DFT results

hybrid DFT (HSE06) predicts that TbTlSe₂ (terbium thallium selenide) (R3̄m, no. 166) has a volume of 30 Å³ per atom.
SCAN+rVV10 predicts that α-As₂Te₃ (C2/m, no. 12) (-3% uniaxial strain along [001]) has a volume of 28 Å³ per atom. Experiment gives unstrained As2Te3 (C2/m) a volume of 28.45 Å³/atom (diffraction).